We ran MS-PBEl on Ni5Cu6 (C2/m) and found that its calculated band gap is 0.00 eV. When the (11-20) facet of SnVO2 (R-3m, #166) (slab thickness = 6.1 Å) is calculated with r²SCAN (remark: doubtful: the cells may be in different spin or electronic states, so their differences needn't come from the stated change), the net magnetic moment is 0.19 μB per atom. We ran GGA-PBEsol on the (11-20) facet of PbAgLa (P63mc, #186) (slab thickness = 4.9 Å) (remark: doubtful: the gap is so narrow that the bands may be crossed or inverted) and found that its calculated smallest direct gap is 0.351 eV. We ran HSE on a neutral Cl vacancy (VCl) (site 1 of 2) in PbAgNa2Cl6 (R3, #146) (vs. pure elements, 30 atoms/cell) (remark: doubtful: it includes the strain energy of another functional's geometry) and found that its formation energy is 0.31 eV. We ran HSE06+D3 on As2Se3 (P-3m1) and found that its volume is 23.2 Å³ per atom. Measurements on As2Se3 (P21/c) find a volume of 25.62 Å³/atom (diffraction). When GaLaTeSe (Pm, #6) is calculated with GGA-PBEsol, the bulk modulus is 57 GPa. We ran AM05 on the (110) facet of AgPd2Sb (Fm-3m, #225) (slab thickness = 9.1 Å) (remark: doubtful: it includes the strain energy of another functional's geometry) and found that its surface energy is 0.99 J/m². When the (001) facet of V2TiSi6 (C222, #21) (slab thickness = 6.4 Å) is calculated with LDA, the density of states within about 0.2 eV of the Fermi level is 0.840 states/eV per atom, the spin polarisation near the Fermi level is -3.88 % and the largest spin moment on one atom is 0.756 μB.